{"compound": "α-GeTe", "space_group": "#160", "method": "DFT (LDA)", "elastic stiffness coefficient c33 [GPa]": 63.05, "elastic stiffness coefficient c44 [GPa]": 43.21, "isotropic Poisson ratio (VRH)": 0.209, "v_L (polycrystal) [km/s]": 3.858, "polycrystalline shear wave velocity [km/s]": 2.341, "Debye temperature (elastic) [K]": 259.7, "experiment": "Poisson's ratio 0.25 (rhombohedral, ceramic, 300 K, derived from ultrasonic sound velocities), longitudinal speed of sound 3437 m/s, transverse speed of sound 1.74 km/s (polycrystal, 300 K, resonant ultrasound), Debye temperature 205 K (trigonal, distorted NaCl, calorimetric, three-dimensional Debye fit, 50 K to room temperature)"}
{"compound": "corundum-type In2O3", "space_group": "#167", "system": "+0.5% biaxial strain parallel to (10-10)", "method": "SevenNet-0 (machine-learned potential)", "ΔE vs. the undeformed cell [meV/atom]": 0.408, "average of the two in-plane principal stresses (tension taken as positive) [GPa]": 0.984}
{"compound": "hexagonal Ni2Th", "space_group": "#191", "method": "PET-OMat-S (machine-learned potential)", "elastic stiffness coefficient c11 [GPa]": 123.5, "elastic stiffness coefficient c12 [GPa]": 141.2, "elastic stiffness coefficient c13 [GPa]": 84.35, "elastic stiffness coefficient c33 [GPa]": 115.7, "elastic stiffness coefficient c44 [GPa]": 16.12}
{"compound": "orthorhombic ordered Hf0.5Zr0.5ReSi", "space_group": "#38", "method": "optB86b-vdW", "ΔE_f [eV atom⁻¹]": -0.78}
{"compound": "monoclinic PtTaAs2I2", "space_group": "#6", "method": "PBE+D3(BJ)", "ΔE_f [eV atom⁻¹]": -0.24}
{"compound": "TlHg3", "space_group": "Pm-3m", "method": "PET-OMat-S (machine-learned potential)", "cell volume per atom [Å³ per atom]": 29.4, "experiment": "volume 24.72 Å³/atom (diffraction)"}
{"compound": "rhombohedral AlLaO3", "space_group": "#167", "system": "+2.25% uniaxial strain parallel to [11-20]", "method": "DFT-r2SCAN", "remark": "doubtful", "hole eff. mass (directional harmonic avg.) [m_e]": 1.588}
{"compound": "In3Al2GaSe6", "system": "sheet", "method": "DFT-PBEsol", "remark": "doubtful", "ionization potential (IP) [eV]": 6.07}
{"compound": "tetragonal ordered AuAl1.25Ga0.75", "space_group": "#111", "system": "ordered P-42m structure with 58% unlike-atom pairs", "method": "SCAN", "N(E) within ~0.4 eV of E_F [states/eV per atom]": 0.313}
{"compound": "Ga3Al2As3Sb2", "space_group": "I-4m2", "system": "at 6 GPa", "method": "DFT-PBE", "unit-cell parameter a [Å]": 4.082, "c lattice constant [Å]": 28.76, "crystal density [g/cc]": 5.070, "average nearest-neighbor distance ⟨d_NN⟩ [Å]": 2.471, "minimum first-shell distance around Sb [Å]": 2.572, "longest Sb bond length in the first coordination shell [Å]": 2.581}
{"compound": "hexagonal ordered W0.5Mo0.5S2", "space_group": "#187", "method": "rVV10", "lowest ω_opt(Γ) (< 0 if imaginary) [cm-1]": 26.84}
{"compound": "rhombohedral ScIn3O6", "space_group": "#155", "method": "SCAN", "calculated electronic band gap [eV]": 2.74}
{"compound": "rhombohedral YbNaS2", "space_group": "#166", "system": "+1% uniaxial strain parallel to [0001]", "method": "DFT-r2SCAN", "average transverse strain [%]": -0.174}
{"compound": "tetragonal Ga6GdNa", "space_group": "#123", "method": "DFT-PBE", "cell volume per atom [Å³ per atom]": 19.8}
{"compound": "tetragonal Bi2MnCa", "space_group": "#129", "system": "-3% biaxial strain parallel to (110)", "method": "DFT-r2SCAN", "N(E) within ~0.2 eV of E_F [states/eV per atom]": 0.186, "largest atomic spin magnetic moment [μB]": 3.884, "experiment": "Bi2MnCa (P4/nmm): ordered moment 3.73 μB (for Mn, at 10 K, by neutron diffraction, on a powder)"}
{"compound": "monoclinic PaOBr3", "space_group": "#12", "method": "rVV10", "lowest ω_opt(Γ) (< 0 if imaginary) [cm-1]": 27.15}
{"compound": "cubic HgRbCl3", "space_group": "#221", "system": "in the KHgCl3 lattice", "method": "DFT-r2SCAN", "average nearest-neighbor distance ⟨d_NN⟩ [Å]": 2.857, "Rb-site bond length averaged over the 12 nearest neighbours [Å]": 3.731}
{"compound": "monoclinic NiPd3Ge2Si2", "space_group": "#6", "system": "-1.5% uniaxial strain parallel to [100]", "method": "DFT-PBE", "N(E) within ~0.2 eV of E_F [states/eV per atom]": 0.322, "ΔE vs. the undeformed cell [meV/atom]": 1.817, "σ (uniaxial, tension positive) [GPa]": -2.405}
{"compound": "CsCl-type AuLi", "space_group": "Pm-3m", "method": "DFT-PBEsol", "remark": "doubtful", "average nearest-neighbor distance ⟨d_NN⟩ [Å]": 2.672, "Au-site bond length averaged over the 8 nearest neighbours [Å]": 2.672}
{"compound": "orthorhombic Co2SrO3", "space_group": "#65", "system": "moments aligned ferromagnetically", "method": "PW91+U", "N(E) within ~0.4 eV of E_F [states/eV per atom]": 0.447, "spin polarization around the Fermi energy [%]": -63.82, "largest atomic spin magnetic moment [μB]": 2.473}
{"compound": "MnFeIr3Ni3", "space_group": "P-4m2", "method": "DFT-PBEsol", "N(E) within ~0.2 eV of E_F [states/eV per atom]": 1.117, "spin polarization around the Fermi energy [%]": 8.22, "largest atomic spin magnetic moment [μB]": 2.623}
{"compound": "Cd2Sb2O7", "space_group": "Fd-3m", "system": "-1% biaxial strain in the (001) plane", "method": "DFT-PBE", "ΔE vs. the undeformed cell [meV/atom]": 2.461, "average of the two in-plane principal stresses (tension taken as positive) [GPa]": -2.881}
{"compound": "rhombohedral FeF3", "space_group": "#167", "system": "-1.5% biaxial strain parallel to (0001)", "method": "PBE+U", "magnetic moment per atom [μ_B/atom]": 0.00}
{"compound": "alpha-CsCl", "space_group": "#221", "system": "-0.75% biaxial strain parallel to (001)", "method": "DFT-PBE", "remark": "without LO-TO splitting", "highest phonon wavenumber at q = 0 (without LO–TO splitting) [cm-1]": 78, "experiment": "CsCl (Pm-3m): highest zone-centre phonon 101 cm⁻¹ (film, far-infrared transmission)"}
{"compound": "trigonal Al2GaIn3N6", "space_group": "#156", "system": "-2% uniaxial strain parallel to [0001]", "method": "MACE-MPA-0+D3(BJ) (machine-learned potential)", "cell volume per atom [Å³ per atom]": 13.0}
{"compound": "W6AlSiC4", "space_group": "P-6m2", "method": "DFT-r2SCAN", "N(E) within ~0.4 eV of E_F [states/eV per atom]": 0.574}
{"compound": "tetragonal GaAgO2", "space_group": "#122", "method": "revPBE+D3(BJ)", "calculated electronic band gap [eV]": 0.00, "experiment": "GaAgO2 (α, R-3m): band gap 2.4 eV"}
{"compound": "tetragonal TiPbO3", "method": "rev-vdW-DF2", "hole eff. mass (directional harmonic avg.) [m_e]": 0.490}
{"compound": "LaCrGe2", "space_group": "Cmcm", "system": "+1.12% shear strain between [100] and [001]", "method": "DFT-PBEsol", "average nearest-neighbor distance ⟨d_NN⟩ [Å]": 2.662, "minimum first-shell distance around Cr [Å]": 2.448, "longest Cr bond length in the first coordination shell [Å]": 2.480}
{"compound": "trigonal LuYO3", "space_group": "#156", "system": "-3% biaxial strain parallel to (0001)", "method": "DFT-r2SCAN", "hole eff. mass (directional harmonic avg.) [m_e]": 0.959, "average of the two in-plane principal stresses (tension taken as positive) [GPa]": -10.22}
{"compound": "rhombohedral NaAsSeTe", "space_group": "#160", "method": "DFT-PBEsol", "remark": "without LO-TO splitting", "highest phonon wavenumber at q = 0 (without LO–TO splitting) [cm-1]": 210}
{"compound": "PbAsSe", "system": "sheet", "method": "PBE+D3(BJ)", "ionization potential (IP) [eV]": 5.67}